DFT (LDA) gives Nb5CN4 (R-3m) (at 3 GPa) a calculated VBM–CBM gap of 0.00 eV.
DFT-r2SCAN gives BaSrHfSnO6 (I-4) a calculated VBM–CBM gap of 4.53 eV.
DFT-PBE gives BaFe2Al9 (P6/mmm) (-1.5% biaxial strain in the (0001) plane, other dimensions held) a calculated VBM–CBM gap of 0.00 eV. In experiments on unstrained BaFe2Al9 (hexagonal BaFe2Al9 type, P6/mmm), the band gap is 0 eV (metallic, no gap).
DFT-PBE predicts that AgLi7O4 (R-3m) has a calculated VBM–CBM gap of 2.21 eV.
DFT-PBE predicts that In4GaSb5 (Imm2) (+2.4% uniaxial strain along [001], other dimensions held) has a calculated VBM–CBM gap of 0.00 eV. Experiment gives unstrained Ga0.2In0.8Sb (alloy, F-43m) a band gap of 0.23 eV (polycrystal, 300 K, electrical and optical).
PBE0@PBE predicts that LuGaO3 (P6_3/mmc) (-2.4% uniaxial strain along [1-100]) has a calculated VBM–CBM gap of 5.25 eV.
r2SCAN+D4 predicts that CsAlSiO4 (Pna2_1) has a calculated VBM–CBM gap of 5.37 eV.
r2SCAN+D3(BJ) predicts that Nb2WMoS8 (Pmm2) (+1% biaxial strain in the (010) plane) has a calculated VBM–CBM gap of 0.00 eV.
DFT-HSE06 gives Zn2InAl3O8 (R-3m) (at 4 GPa) a calculated VBM–CBM gap of 4.68 eV.
DFT-PBEsol predicts that InGaSbAs (I2_12_12_1) has a calculated VBM–CBM gap of 0.00 eV.
HSE06@PBE gives anatase-type zirconium(IV) oxide (+3% uniaxial strain along [001]) a calculated VBM–CBM gap of 6.06 eV. In experiments on unstrained ZrO2 (phase not stated), the band gap is 5.6 eV (nominal reported gap).
LDA+U gives rutile titanium(IV) oxide (P4_2/mnm) (-2.4% biaxial strain in the (100) plane) a calculated VBM–CBM gap of 2.19 eV. As measured, unstrained TiO2 (rutile, P42/mnm) has a band gap of 3.0 eV (direct).